Calculated properties

With LDA, we obtain for Rb5Li3O4 (P-43m) (remark: doubtful) a hole eff. mass (directional harmonic avg.) of 4.088 m0.

With TASK, we obtain for Cd2ZnS2Te (Imm2) a theoretical band-gap energy of 1.88 eV.

Calculations on Pb4SSe2Te (R3m) with HSE06 yield a theoretical band-gap energy of 0.87 eV.

Calculations on Ca2PtPd (P4/mmm) with PBEsol (remark: without LO-TO splitting) yield a highest phonon wavenumber at q = 0 (without LO–TO splitting) of 281 cm^-1.

Calculations on Hf3Te2 (I4/mmm) (+4.5% uniaxial strain along [100], other dimensions held) with LDA yield a DOS near E_F (about ±0.2 eV) of 0.524 states/eV per atom, an energy difference ΔE with respect to the unstrained lattice of 20.82 meV per atom and a stress along the uniaxial loading direction (positive for tension) of 6.427 GPa.

With PET-OMat-S (machine-learned potential), we obtain for V2ZnN (R-3m) a formation energy from the elements of -0.66 eV per atom.

Calculations on Sc2ZrO (Cmmm) with PBEsol yield a DOS near E_F (about ±0.2 eV) of 0.955 states/eV per atom, a Fermi velocity averaged over the Fermi surface of 2.870 10⁵ m/s, a Voigt–Reuss–Hill shear modulus of 51.09 GPa, an isotropic Young's modulus in the Voigt–Reuss–Hill (VRH) scheme of 131.4 GPa, an intraband plasma frequency ω_p (isotropic average) of 3.982 eV and a (ρλ)_avg over directions of 10.49 10⁻¹⁶ Ω m².

With PET-OMat-S (machine-learned potential), we obtain for Cd5S2Te3 (R3m) a Voigt–Reuss–Hill shear modulus of 13.89 GPa, an isotropic Young's modulus in the Voigt–Reuss–Hill (VRH) scheme of 37.30 GPa, a C11 of 62.10 GPa, a C12 of 29.41 GPa, a C13 of 25.80 GPa and a C33 of 69.30 GPa.

With rVV10, we obtain for Te4Sb3AsCl4 (Cm) (-2% biaxial strain in the (001) plane) an average volume per atom of 30.9 Å3/atom.

Calculations on Mg3Cd3Zn2O8 (P4mm) with HSE06 yield a theoretical minimum vertical band gap of 2.925 eV and a hole eff. mass (directional harmonic avg.) of 0.675 m0.

With PBEsol, we obtain for HfNi2Ga (Fm-3m) (on the lattice of TiNi2Ga) a DOS near E_F (about ±0.2 eV) of 0.664 states/eV per atom, a Fermi velocity averaged over the Fermi surface of 3.548 10⁵ m/s, a maximum spin magnetic moment on a single atom of 0.000 μB, an intraband plasma frequency ω_p (isotropic average) of 4.499 eV and a (ρλ)_avg over directions of 9.394 10⁻¹⁶ Ω m².

With PBEsol, we obtain for MnTiF6 (manganese fluorotitanate) (Fm-3m) (-1% uniaxial strain along [111]) a theoretical band-gap energy of 1.10 eV.

With sX-LDA, we obtain for chalcostibite copper antimony disulphide (Pnma) (at 4 GPa) a theoretical minimum vertical band gap of 1.694 eV. In the lab, CuSbS2 (Pnma) at ambient pressure shows a smallest direct gap of 1.45 eV (powder, diffuse reflectance).

Calculations on InAl3S4 (P63mc) with HSE06+D3(BJ) yield a compression modulus of 40 GPa.

Calculations on FeO2 (P42nm) with MACE-MPA-0+D3(BJ) (machine-learned potential) yield an average volume per atom of 10.4 Å3/atom. In the lab, FeO2 (P1) shows a volume of 14.21 Å³/atom (diffraction).

Calculations on AcScSeO6 (P312) with HSE06 yield a theoretical minimum vertical band gap of 4.004 eV.

With PBEsol, we obtain for Ta5Cu (P4/mmm) a DOS near E_F (about ±0.2 eV) of 1.020 states/eV per atom, an intraband plasma frequency ω_p (isotropic average) of 5.800 eV, a free-carrier plasma energy in the ab plane of 6.497 eV, an ω_p ∥ c of 4.062 eV, a (ρλ)_avg over directions of 7.145 10⁻¹⁶ Ω m² and a resistivity–mean free path product in the basal plane of 5.754 10⁻¹⁶ Ω m².

With PBEsol, we obtain for Sc2Te3 (scandium sesquitelluride) (P21/m) a theoretical band-gap energy of 0.00 eV.

Calculations on Hf3C2F (P-3m1) with r²SCAN-L yield a theoretical band-gap energy of 0.00 eV.

With PBEsol, we obtain for BaMgN12 (F222) an average volume per atom of 13.8 Å3/atom.

Calculations on ZrMo2O8 (zirconium(IV) molybdate) (Pmn21) (+2% uniaxial strain along [010]) with r2SCAN yield an ε(0) of 11.5.

Calculations on CsTlSiCl5Br (Imm2) with r²SCAN+SOC yield an average volume per atom of 28.7 Å3/atom.

With rigid-ion Morse (force field), we obtain for ZrTiGe2O8 (Immm) (at 5 GPa) a lowest zone-centre optic mode frequency (negative when imaginary) of 172.5 cm^-1.

Calculations on CaAgTeI (R-3m) with vdW-DF3-opt1 yield a formation energy from the elements of -1.17 eV per atom.

Calculations on CaAgGeSi2 (I4mm) with vdW-DF3-opt2 yield a theoretical band-gap energy of 0.00 eV.

With DD-RSH-CAM, we obtain for AlB2N2P (I-4m2) a theoretical band-gap energy of 2.30 eV.

With LDA, we obtain for SrAu2Al3 (P6/mmm) an average volume per atom of 19.0 Å3/atom.

With r2SCAN, we obtain for InGaScAsS3 (Cm) (remark: doubtful) an average high-frequency dielectric constant of 6.183 and an orientationally averaged refractive index in the long-wavelength limit of 2.487.

Calculations on Ga2AlPAs2 (Imm2) with r2SCAN yield a hole eff. mass (directional harmonic avg.) of 0.217 m0.

Calculations on Zr8Co2NiPd (P422) with r2SCAN yield a formation energy from the elements of -0.28 eV per atom.

Calculations on Pb3GeSi10 (R3m) with PBEsol yield a formation energy from the elements of 0.27 eV per atom.

Calculations on In2GaPSb2 (P3m1) with PBE0-1/3+SOC yield a theoretical minimum vertical band gap of 0.923 eV.